Computed values

At the PBEsol level, rock-salt VC in Fm-3m shows an average volume per atom of 9 Å^3/atom. Experiment gives it a volume of 9.14 Å³/atom (diffraction).
At the PBEsol level, FePd₈ in #139 (alternating spin-up and spin-down (001) planes) shows a magnetic moment per atom of 0.0 Bohr magnetons per atom.